Simulation summary

At the r²SCAN level, AuO4Rb4 [I4/m] shows a shear modulus of 8 GPa and a Young's modulus of 23 GPa. According to DD-RSH-CAM with spin-orbit coupling, Mg3O6Te [R-3] has a calculated excess of the least direct gap over the band gap by DD-RSH-CAM of 0.19 eV. According to r2SCAN with spin-orbit coupling, AcAlO3 [Pm-3m] has a split-off energy of the valence edge in r2SCAN of 0.428 eV, a spin splitting at the valence edge in r2SCAN of 0.000 meV, a linear coefficient of the valence edge's spin splitting in r2SCAN of 0.00 eV Å, a share of Rashba's pattern in the valence edge's spins in r2SCAN of 0.00 % and a spin splitting at the conduction edge in r2SCAN of 0.000 meV. At the r2SCAN+rVV10 level, LaGeI [P-3m1] shows a density of 5.78 g/cm³, an energy above competing phases of 9 meV/atom, a cohesive energy of 4.54 eV/atom and a states at Fermi level of 0.36 per eV per atom. According to r²SCAN, a (111)-oriented surface of Cu2Mg [Fd-3m] (remark: on the Mg side of (111), O next to Mg, H to Cu) has a barrier to splitting adsorbed H2O in r2SCAN of 0.57 eV and a transition-state energy for splitting H2O in r2SCAN of -0.192 eV. At the r²SCAN level, Ti2IrAl3 [P63/mmc] shows a shear modulus of 93 GPa and a Young's modulus of 232 GPa. At the r²SCAN level, RhO2 [P42/mnm] (remark: the magnetic order is undecided) shows a net magnetic moment of 0.24 μB/atom. At the an optimally tuned hybrid with spin-orbit coupling level, orthorhombic CdCu2GeS4 shows a calculated band gap of 1.87 eV. Measurements on it find a band gap of 2.05 eV (orthorhombic wurtzite-like, quoted from earlier experiment).